Simulation summary

Crystal & Symmetry & Case & Theory & Result & observed \\
\hline
NbCu5 & F-43m & at 6 GPa & HSE06 hybrid DFT & calculated band gap 0.0 eV & - \\
chalcopyrite cadmium germanium diphosphide & - & -1% uniaxial strain parallel to [001] & DFT (PBEsol) & volume 22 Å³ per atom & unstrained CdGeP2 (I-42d): volume = 22.15 Å³/atom (diffraction) \\
Ga$_{5}$N$_{2}$P$_{2}$Sb & R3m, No. 160 & - & DFT (PBEsol) & volume 18 Å³ per atom & - \\
magnesium boronitride & P4/mmm, No. 123 & - & DFT (PBEsol) & volume 11 Å³ per atom & Mg3BN3 (P63/mmc): volume = 12.46 Å³/atom (diffraction) \\
B$_{4}$N$_{2}$AsP & Pm, No. 6 & - & HSE06 hybrid DFT & volume 9 Å³ per atom & - \\
HfTi$_{2}$C$_{2}$ & R$\bar{3}$m, No. 166 & - & r2SCAN meta-GGA & resistivity times mean free path, ρλ (along c) 21.67 10⁻¹⁶ Ω m² & - \\
Au$_{2}$HgGeTeSSe$_{2}$ & P1, No. 1 & - & DFT (PBEsol) & hole mass (harmonic mean over directions) 0.266 m_e & - \\
AlB2-type calcium disilicide & - & at p = 2.5 GPa & DFT-LDA & lowest optical phonon at the zone centre (negative if imaginary) -51.19 cm⁻¹ & - \\
TaRhCoZn & I$\bar{4}$m2, No. 119 & at p = 20 GPa & optB86b-vdW & volume 13 Å³ per atom & - \\
Ga$_{2}$B$_{2}$As$_{3}$Sb & R3m, No. 160 & - & DFT (PBEsol) & formation energy 0.1 eV per atom & - \\
NbNi & P4/mmm, No. 123 & - & DFT (PBEsol) & bulk modulus 211 GPa & - \\
Ba2Zn3 & R-3m & - & BEEF-vdW & density of states within about 0.2 eV of the Fermi level 1.160 states/eV per atom & - \\
tungsten triselenide & Pm$\bar{3}$m, No. 221 & - & r2SCAN meta-GGA & lattice constant a 4.920 Å; density 5.867 g/cm³; mean distance to the nearest neighbour 2.460 Å; shortest distance from W to its first shell of neighbours 2.460 Å; longest distance from W to its first shell of neighbours 2.460 Å & - \\
Sc$_{6}$O & P$\bar{3}$1m, No. 162 & - & r2SCAN meta-GGA & lowest optical phonon at the zone centre (negative if imaginary) 150.6 cm⁻¹ & - \\
Sr2TaNbF14 & Pm & -0.75% biaxial strain in the (001) plane & HSE06+BSE & binding energy of the lowest direct exciton 3.035 eV; energy of the lowest bright exciton 5.518 eV; refractive index at 589 nm with excitons 1.634 & - \\
SrZrP$_{2}$O$_{8}$ & C2/m, No. 12 & - & HISS & calculated band gap 6.9 eV & - \\